DFT results

WS2 in P63mc, hexagonal by MS-PBEl -> density of states within about 0.2 eV of the Fermi energy 0.381 states/eV per atom
ZnAl2SnBi4 in I-42m, tetragonal by r2SCAN meta-GGA -> density of states within about 0.2 eV of the Fermi energy 0.029 states/eV per atom
tetragonal Fe2B in I4/mcm, tetragonal, P = 8 GPa by LAK -> density of states within about 0.2 eV of the Fermi energy 0.425 states/eV per atom, spin polarization ratio near the Fermi energy -52.03 %, maximum site-projected spin moment 2.518 μ_B [expt.: Fe2B (tetragonal CuAl2-type, I4/mcm) at ambient pressure: ordered moment 1.9 μB (for Fe)]
MgSc3C in Pm-3m, cubic by vdW-DF-cx -> density of states within about 0.2 eV of the Fermi energy 1.274 states/eV per atom
TiWCAs in P-6m2, hexagonal by rVV10 -> density of states within about 0.2 eV of the Fermi energy 0.441 states/eV per atom
GeSi5C2 in R3m by DFT (PBEsol) -> density of states within about 0.2 eV of the Fermi energy 0.215 states/eV per atom
Nb4AsP3 in C2 by optB88-vdW -> density of states within about 0.2 eV of the Fermi energy 0.131 states/eV per atom
Y2SiS in P4/mmm, tetragonal by HSE06 hybrid DFT -> density of states within about 0.2 eV of the Fermi energy 0.133 states/eV per atom, modulus of rigidity (Hill average) 53.63 GPa, VRH-averaged elastic modulus E 131.7 GPa, elastic tensor component C11 135.4 GPa, elastic tensor component C12 72.95 GPa, elastic tensor component C13 24.88 GPa
HfTaAsP in P-6m2, hexagonal by HSE06 hybrid DFT -> density of states within about 0.2 eV of the Fermi energy 0.345 states/eV per atom
Ca2AgGa in P4/mmm, tetragonal by r2SCAN+SOC -> density of states within about 0.2 eV of the Fermi energy 0.603 states/eV per atom
Ba2CaRuSe6 in I4/m, tetragonal by DFT-LDA -> density of states within about 0.2 eV of the Fermi energy 0.797 states/eV per atom, maximum site-projected spin moment 0.000 μ_B
Pd2Ni2GeSi in P4mm, tetragonal by PBEsol+SOC -> density of states within about 0.2 eV of the Fermi energy 0.157 states/eV per atom